At the DFT (PBEsol) level, a silicon dopant on a phosphorus site in GeMg3P4Rb2 (C222) (1 of 16 replaced) shows an energy of substitution of 2.2 eV. According to HISS, Nb substituting for W in WRu2 (C2/c) (1 in 16) has an electronic density of states near the Fermi level (within about 0.4 eV) of 0.485 states/eV per atom. At the HSE06 hybrid DFT level, a neutral In vacancy (site 2 of 4) in CaSc2In9 (P4/mmm) (24-atom cell, from the pure elements) (remark: doubtful: it includes the strain energy of another functional's geometry) shows a formation energy of 0.9 eV. At the DD-r2SCANH level, Ge substituting for Bi in Bi2SSe2 (C2/m) (1 in 14) (remark: doubtful: a hybrid seldom loses a moment, so this one has probably kept a false state from its start) shows a total spin moment m_s of the cell of 0.000 Bohr magnetons and a highest spin magnetic moment among all atomic sites of 0.000 Bohr magnetons. According to r2SCAN meta-GGA, a germanium dopant on a tin site in Pd5SeSn (P4/mmm) (1 of 4 replaced) has an energy of substitution of 0.8 eV. According to r2SCAN+rVV10, a manganese dopant on a copper site (site 1 of 2) in Cu2FrRbTe2 (Cm) (1 of 12 replaced) (remark: doubtful: it includes the strain energy of another functional's geometry) has an energy of substitution of 0.6 eV. According to HSE06 hybrid DFT, the (100) surface of Pt4Cu5Ge (P-1) (8.5 Å film) (remark: doubtful: the average over energy may be far from the value at the Fermi level itself, and can even change the other way) has an electronic density of states near the Fermi level (within about 0.2 eV) of 0.254 states/eV per atom. At the DFT (PBEsol) level, HfPTi (P31m) shows an electronic density of states near the Fermi level (within about 0.4 eV) of 0.808 states/eV per atom. At the r2SCAN+SOC level, the neutral iridium vacancy (site 2 of 2) in Ir6TaW (P4/mmm) (periodic cell with 32 atoms) shows an electronic density of states near the Fermi level (within about 0.4 eV) of 0.434 states/eV per atom. When PtTe2 (layered 1T, P-3m1) is measured, the band gap is 0.5 eV (monolayer, scanning tunneling spectroscopy). At the HSE06+D3(BJ) level, a sheet of PtTe2 (P63mc) (2 layers) (remark: doubtful) shows a calculated band gap E_g of 0.2 eV. According to r2SCAN meta-GGA, a lithium dopant on a zinc site (site 3 of 3) in AuSc4Zn3 (P4/mmm) (1 of 12 replaced) has a unit-cell parameter a of 4.737 Å, a c-axis lattice parameter of 6.680 Å, a ⟨d_NN⟩ (dopant site, 8-fold coordination) of 2.919 Å and a ΔV/V (per-atom volumes) of 0.481 %. At the DFT-LDA level, the (001) surface of K2HgCl4 (C2/m) (6.9 Å film) shows an E_vac − E_CBM of 3.0 eV.